Task: estimate the r2SCAN meta-GGA result for the (110) surface of Sr2InTaO6 (I4/m).
Answer: adsorption energy of CO on a metal or metalloid ion -0.50 eV

Task: estimate the DFT (PBEsol) result for a (201)-oriented tetragonal Ba$_{2}$Nb$_{5}$O$_{9}$ surface (P4/mmm).
Answer: surface energy 1.47 J/m²

Task: estimate the the study of doping limits (r2SCAN, against HSE06's band edges) result for orthorhombic CaTm$_{2}$Ge$_{4}$O$_{12}$ (Cmme).
Answer: n-type doping limit below the conduction-band bottom 1.59 eV and p-type doping limit above the valence-band top 2.03 eV

Q: What does r2SCAN meta-GGA give for orthorhombic Ti$_{2}$BN (Cmcm)?
A: The net magnetic moment is 0.00 μB per atom.

Q: What does r2SCAN meta-GGA give for tetragonal BaCo$_{2}$B$_{2}$ (I4/mmm)?
A: The volume is 14.9 Å³ per atom.

Q: What does r2SCAN meta-GGA give for a (10$\bar{1}$2)-oriented trigonal LiAgTiF$_{6}$ surface (P$\bar{3}$1c) (remark: perhaps lowered by a distortion)?
A: The surface energy is 0.33 J/m².

Q: What does r2SCAN meta-GGA give for double perovskite Mn$_{2}$FeReO$_{6}$?
A: The bulk modulus is 184 GPa.

Task: estimate the r2SCAN+rVV10 result for orthorhombic Hf$_{2}$TaMn$_{3}$ (Pbcm).
Answer: density 11.82 g/cm³, energy above competing phases 38 meV/atom, cohesive energy 5.47 eV/atom and states at Fermi level 0.64 per eV per atom

Q: What does r2SCAN meta-GGA give for orthorhombic Zr$_{2}$Tc (Cmcm)?
A: The shear modulus is 59 GPa and the Young's modulus is 154 GPa.

Q: What does r2SCAN+rVV10 give for a (110)-oriented monoclinic Ba$_{8}$IrO$_{2}$ surface (C2/m)?
A: The work function is 2.44 eV.

Task: estimate the G₀W₀@r2SCAN, with the vacuum from r2SCAN result for the (101) surface of calcium ferrite-type CaAl2O4 (Pnma) (remark: about 3.9 eV less on a face of like energy).
Answer: electron affinity by G0W0 at the most stable face 1.14 eV and ionisation energy by G0W0 at the most stable face 9.49 eV

Task: estimate the r2SCAN meta-GGA result for cubic Rb$_{2}$LiYI$_{6}$ (Fm$\bar{3}$m).
Answer: computed least direct gap 3.43 eV

Task: estimate the r2SCAN meta-GGA result for a neutral O vacancy in Ti2CO (I41/amd).
Answer: change of the net moment by a vacancy 0.00 μB

Q: What does HSE06 hybrid DFT give for triclinic C$_{4}$N$_{5}$S$_{3}$ (P$\bar{1}$)?
A: The computed least direct gap is 1.15 eV.

Task: estimate the r2SCAN meta-GGA result for a (11$\bar{3}$)-oriented monoclinic Pd$_{2}$Cu$_{5}$ surface (C2/c).
Answer: work function 4.77 eV

Q: What does r2SCAN+rVV10 give for a (001)-oriented orthorhombic CaB$_{2}$C$_{6}$ surface (Cmmm)?
A: The surface energy is 1.04 J/m².

Task: estimate the HSE06 hybrid DFT result for monoclinic Zn$_{2}$TeO$_{5}$ (C2/c).
Answer: computed least direct gap 3.31 eV and computed band gap with spin-orbit coupling 3.16 eV

Q: What does r2SCAN+rVV10 give for monoclinic Ba$_{3}$Ga$_{3}$N$_{5}$ (C2/c)?
A: The density is 6.07 g/cm³, the energy above competing phases is 12 meV/atom and the cohesive energy is 4.38 eV/atom.
Experiment gives it a density of 6.004 g/cm³ (monoclinic, calculated from X-ray cell).

Q: What does the study of a defect (r2SCAN, against HSE06's band edges) give for a Cu$_\text{Ga}$ center in monoclinic Ga$_{3}$SiCN$_{3}$ (Pm)?
A: The defect's formation energy in mid-gap, under the growth that favours it is 3.57 eV.

Q: What does HSE06 hybrid DFT give for tetragonal ordered Mg$_{0.5}$Zn$_{0.5}$O (I4$_{1}$/amd)?
A: The computed least direct gap is 4.89 eV.
In experiments on Mg0.5Zn0.5O (alloy, P63mc), the band gap is 4.5 eV (film).

Q: What does r2SCAN+rVV10 give for orthorhombic In$_{5}$P$_{3}$Te$_{3}$ (Pmm2)?
A: The bulk modulus is 46 GPa.

Q: What does HSE06, as a correction to r2SCAN+rVV10 give for a (130)-oriented orthorhombic Ca$_{2}$CdP$_{2}$ surface (Cmc2$_{1}$)?
A: The ionisation energy by HSE06 is 3.63 eV and the electron affinity by HSE06 is 1.64 eV.

Task: estimate the r2SCAN+rVV10, against HSE06's band edges result for Si on Se's site in Cd4SeS3 (Pmn21).
Answer: defect's donor level, below the conduction-band bottom 1.11 eV, defect's acceptor level, above the valence-band top 1.34 eV and defect's deepest level, from the nearer band edge 0.93 eV

Task: estimate the HSE06 hybrid DFT result for tetragonal YZnPO (P4/nmm).
Answer: computed band gap 2.04 eV